Calculated properties

We ran DFT (PBEsol) on Ga2NP (Pmc2_1, No. 26) and found that its average volume per atom is 15.3 Å³ per atom.
We ran HSE06 hybrid DFT on Cu2Si (Immm, No. 71) and found that its average volume per atom is 12.3 Å³ per atom.
We ran r2SCAN meta-GGA on In2AlN3 (P63mc) and found that its average volume per atom is 13.8 Å³ per atom.
We ran HSE06 hybrid DFT on cubic CaSiO3 perovskite (+4.5% biaxial strain parallel to (110)) and found that its average volume per atom is 9.7 Å³ per atom. Measurements on unstrained CaSiO3 (P-1) find a volume of 13.36 Å³/atom (diffraction).
When Y2ScInN4 (Cmmm, No. 65) (+2.4% biaxial strain parallel to (001)) is calculated with DFT (PBEsol), the average volume per atom is 13.7 Å³ per atom.
When Y2Mn2Ga (Cmmm, No. 65) is calculated with MACE-MPA-0 (machine-learned potential), the average volume per atom is 20.3 Å³ per atom.
We ran MS-B86bl on ZrZnInAl (Pmmm) and found that its average volume per atom is 18.3 Å³ per atom.
We ran HSE06 hybrid DFT on ScZrIr2 (P4/mmm) and found that its average volume per atom is 17.1 Å³ per atom.